| Crystal | Symmetry | Case | Theory | Remark | Calculated bandgap [eV] | experiment |
|---|---|---|---|---|---|---|
| ordered AlP0.75Sb0.25 | Amm2 | - | TASK | - | 1.14 | - |
| NbWS2Se2 | - | nanosheet, biaxial in-plane strain ε = +1.6% | DFT-r2SCAN | - | 0.00 | - |
| HgCdSeTe | R3m | on the lattice of HgZnSeTe | DFT-PBEsol | - | 0.00 | - |
| Ga2LuAlO6 | R3 | uniaxial strain ε = +2% along [0001] | HSE06@PBE | - | 5.04 | - |
| tetragonal lead titanate | P4mm | biaxial ε∥ = -1.2%, (100) plane | GW (G0W0@PBE) | doubtful: the step to a band edge, which was taken from another method's bands, may not hold here | 3.54 | - |
| Mg2SnSiN4 | I-4 | (100)-plane biaxial strain: +1.5%, cell clamped out of plane | DFT-PBEsol | - | 1.86 | - |
| Ga5BAs6 | P3m1 | +1.5% biaxial strain in the (10-10) plane | DFT-PBE | - | 0.00 | - |
| SnP | I4mm | -3% biaxial strain in the (001) plane, other dimensions held | DFT-r2SCAN | - | 0.00 | - |
| wolframite-type scandium niobate | P2/c | biaxial ε∥ = +2%, (001) plane | DFT-r2SCAN | - | 3.93 | ScNbO4 (P2/c): optical gap = 4.8 eV (from a fit with excitons, not a Tauc plot, at room temperature, by diffuse reflectance, on a powder) |
| 3C-silicon carbide | - | biaxial ε∥ = +3%, (111) plane | GLLB-SC | - | 2.30 | unstrained SiC (β (cubic, diamond-type), F-43m): band gap = 2.2 eV |
| Ge4SSeTe2 | Pm | - | HSE06@PBE | - | 1.14 | - |
| CdZn2S2Se | P3m1 | biaxial ε∥ = -2.4%, (0001) plane | HSE06@PBE | - | 1.50 | - |
| ordered In0.8Al0.2N | R-3m | - | DFT-PBE | - | 0.64 | - |
| ordered NbS1.5Se0.5 | P3m1 | - | rev-vdW-DF2 | - | 0.00 | - |
| ordered Hf0.75Zr0.25O2 | Pmm2 | - | HSE03 | - | 5.89 | - |
| purple plague (AuAl2) | - | under 12 GPa | DFT (LDA) | - | 0.00 | AuAl2 (Fm-3m) at ambient pressure: band gap = 0 eV (a metal, no gap) |